r2SCAN run on CdHg₂S₂Se (R3m), (0001) plane strained biaxially by -0.75% finished: strain normal to the (0001) plane = 0.687 %
HSE06 run on Lu₂Pb₂O₇ (Fd3̄m) finished: theoretical band gap = 2.18 eV
r2SCAN run on Y2Co6Al3B (P-6m2), -2% uniaxial strain along [0001] (remark: doubtful) finished: spin polarisation near the Fermi level = -42.80 %, energy relative to the unstrained cell = 3.271 meV/atom, uniaxial stress, positive in tension = -3.661 GPa
HSE06 run on PbHfN₂ (P4/nmm) finished: volume = 15.9 Å³/atom
mTASK run on Cu₂SiTe₃ (Cc) finished: theoretical band gap = 0.87 eV
MACE-MPA-0 (machine-learned potential) run on Na₂AlVO₄ (P2/m) (remark: not the ground state) finished: volume = 10.6 Å³/atom
SevenNet-l3i5 (machine-learned potential) run on HfMoNiGa₅ (Pmm2) finished: bulk modulus = 133 GPa
GFN1-xTB (tight binding) run on TiPt₃S₄Se₄ (P3m1), under 1 GPa pressure (remark: doubtful: it relaxed to a cell whose proportions differ from the given one's by over 8%) finished: volume = 17.4 Å³/atom
PBEsol run on MoMnAs (P4/nmm), +3% uniaxial strain along [100], other dimensions held finished: net magnetic moment = 0.00 μB/atom
PBEsol run on LiOsSb₂O₆ (R3) finished: formation energy = -1.29 eV/atom
vdW-DF-cx run on Pb₃H₄Br₂ (P3̄m1) finished: theoretical smallest direct gap = 2.297 eV
HSE06 run on Tl₄HClBr₂ (P2/m) finished: mean electron effective mass = 0.25 m_e
rMS-RPBEl run on Ga₃B₂P₂Sb₃ (I4̄m2) finished: density of states within about 0.2 eV of the Fermi level = 0.065 states/eV per atom
rev-vdW-DF2 run on iron(II) chloride (R3̄m) finished: volume = 20.3 Å³/atom; vs expt.: volume = 21.91 Å³/atom (diffraction)
r2SCAN run on TlPbGeO₃F (P6̄m2) finished: mean electron effective mass = 1.23 m_e
SCAN run on beta-SnS (Cmcm), +1.6% uniaxial strain along [010] finished: theoretical band gap = 0.31 eV; vs expt.: unstrained SnS (Pnma): band gap = 1.01 eV (powder, diffuse reflectance spectroscopy)
HSE06+D3 run on C13H10N4Te5 (C2), +0.75% biaxial strain in the (010) plane finished: lattice constant a = 19.61 Å, lattice constant b = 6.727 Å, lattice constant c = 7.978 Å, density = 2.912 g/cm³, mean distance to the nearest neighbour = 1.295 Å, shortest distance from C to its first shell of neighbours = 1.082 Å
MS1 run on Cs₅CoSeO₂ (P4/mmm) finished: formation energy = -1.12 eV/atom
PBEsol run on Al2Te3 (I41md) finished: lattice constant a = 7.665 Å, lattice constant c = 11.76 Å, density = 4.201 g/cm³, mean distance to the nearest neighbour = 2.605 Å; vs expt.: Al2Te3 (phase not stated): density = 4.5 g/cm³ (300 K)
r2SCAN run on lime (calcia), uniaxial [110] strain of +2.4%, laterally clamped finished: theoretical band gap = 4.14 eV; vs expt.: unstrained CaO (Fm-3m): band gap = 6.9 eV (direct, from optical data)
LDA run on Ti₂PBi (P6₃/mmc) finished: lowest optical phonon at the zone centre (negative if imaginary) = 73.63 cm⁻¹
SevenNet-l3i5 (machine-learned potential) run on In4MnPd5 (P4/mmm) (remark: not the ground state) finished: volume = 17.5 Å³/atom
EAM (force field) run on Au5Al (P4/mmm) finished: volume = 17.3 Å³/atom
HSE06 run on LiCu₂AgZrSe₄ (P4̄2m), applied [001]–[100] shear of +1.5% finished: mean distance to the nearest neighbour = 2.538 Å, shortest distance from Ag to its first shell of neighbours = 2.701 Å, longest distance from Ag to its first shell of neighbours = 2.706 Å